DFT results

| formula | space group | system | method | result |
|---|---|---|---|---|
| Hf2AlN MAX phase | - | neutral point defect Vac_N | DFT-r2SCAN | change of the net moment by a vacancy 0.00 μB |
| SrLaNiRuO6 | Pc | - | DFT-r2SCAN | density 6.62 g/cm³; energy above competing phases -26 meV/atom; cohesive energy 5.69 eV/atom |
| Ca8Ge7SbO24 | P-1, No. 2 | - | r²SCANh | energy of formation -2.42 eV/atom |
| AgMg2GaS4 | Pmn21 | - | r²SCAN+rVV10 | shear modulus 20 GPa; Young's modulus 54 GPa |
| Cs2HgF4 | I4/mmm, No. 139 | - | r²SCAN+rVV10 | net moment 0.00 μB/atom |
| Bi6RuO12 | P-1, No. 2 | - | r²SCAN, with faces that a learned potential relaxed and DFT didn't | formation energy of a 5 nm particle, from slabs that a learned potential relaxed and DFT didn't -1.148 eV per atom |
| CaMgSi2As4 | I-4 | - | DFT-r2SCAN | net moment 0.00 μB/atom |
| V3AsN | Cmcm, No. 63 | - | r²SCANh | density 6.53 g/cm³ |
| La3Sb5O12 | I-43m | Hg on Sb's site | the study of a defect (r²SCAN, against HSE06's band edges) | defect's formation energy in mid-gap, under the growth that favours it 2.12 eV; defect's formation energy in mid-gap on its cheapest site, under the growth that favours it 2.12 eV |
| Ba2PbB6O12 | R-3, No. 148 | - | DFT-r2SCAN | density 4.36 g/cm³; energy above competing phases 10 meV/atom; cohesive energy 6.40 eV/atom |
| MgRu4Sn3 | I4/mmm, No. 139 | - | DFT-r2SCAN | density 10.22 g/cm³; energy above competing phases 10 meV/atom; cohesive energy 4.72 eV/atom; states at Fermi level 0.30 per eV per atom |
| Cs2CoSiO4 | Cmc21 | - | DFT-HSE06 | energy of formation -2.15 eV/atom |
| Mg3CdS4 | R-3m, No. 166 | - | a hybrid's calculation of manganese's light (HSE06 ΔSCF on r²SCAN+U's structure, scaled to measurement) | energy of Mn²⁺'s emission 1.877 eV |
| ScTi9N9 | P-1, No. 2 | dilute Ta dopant | DFT-r2SCAN | heat of solution of Ta 0.39 eV; heat of solution of Ta at saturation 0.68 eV; change of volume by one atom of Ta 1.9 Å³ |
| Ag2ZnGeTeS3 | Cm, No. 8 | - | r²SCAN+rVV10 | energy of formation -0.35 eV/atom |
| InSiTe3 | R-3, No. 148 | - | the study of doping limits (r²SCAN+rVV10, against HSE06's band edges) | p-type doping limit above the valence-band top 0.13 eV; n-type doping limit below the conduction-band bottom -0.25 eV; lower doping limit -0.25 eV |